Calculated properties

[hybrid DFT (HSE06)] HfVPtS6 (space group Cm, no. 8): total magnetic moment per atom = 0.11 μ_B/atom
[CAM-B3LYP] MgV2O2F8 (space group C2/m, no. 12), +2% biaxial strain in the (001) plane: calculated energy gap = 8.83 eV
[DFT (r2SCAN)] Ni8Zn (space group I4/mmm, no. 139), +2% uniaxial strain along [110]: electronic DOS in a window of about ±0.2 eV centered on the Fermi energy = 1.143 states/eV per atom, spin polarisation in the vicinity of the Fermi level = -70.27 %, maximum local spin moment = 0.620 μ_B
[DSH] SrZnO2 (space group R-3m), +1% biaxial strain in the (10-10) plane: calculated energy gap = 5.25 eV [lab value: SrZnO2 (Pnma): band gap = 3.95 eV (nanostructure, optical absorption edge)]
[hybrid DFT (HSE06)] K2PbCd2Te4 (space group C2/m, no. 12), -1% uniaxial strain along [100]: atomic volume = 35.9 Å^3/atom
[r2SCAN+D3(BJ)] BiSbSe4 (space group P-1, no. 2): heat of formation = -0.28 eV per atom
[DFT (PBEsol)] Co6Fe3Al2In (space group Immm), -2.25% uniaxial strain along [100]: electronic DOS in a window of about ±0.4 eV centered on the Fermi energy = 0.518 states/eV per atom, spin polarisation in the vicinity of the Fermi level = -15.23 %, maximum local spin moment = 2.778 μ_B, strain energy per atom = 4.809 meV per atom, uniaxial stress (+ tensile, − compressive) = -5.630 GPa
[r2SCAN+rVV10] Pb4MnSe2Te3 (space group I4mm, no. 107), +1.2% biaxial strain in the (001) plane (remark: not the ground state): total magnetic moment per atom = 0.50 μ_B/atom